## Sn2Cd3RhLa3 (P-62m, hexagonal)
PET-MAD-S 1.6 (machine-learned potential) results
shear modulus (Hill average): 27.39 GPa
Young's modulus (Hill average): 70.75 GPa
elastic constant C11: 86.77 GPa
elastic constant C12: 36.68 GPa
elastic constant C13: 44.49 GPa
elastic constant C33: 84.54 GPa

## InKS2 (Pna21, orthorhombic)
PET-OMAD-S+D3(BJ) (machine-learned potential) results
volume: 25.8 Å³ per atom
expt.: InKS2 (C2/c): volume 27.91 Å³/atom (diffraction)

## Hg5CdS2Te4 (P3m1, trigonal)
r²SCAN results
volume: 32.2 Å³ per atom

## ZnCa (Pm-3m, cubic)
SevenNet-l3i5 (machine-learned potential) results
volume: 25.1 Å³ per atom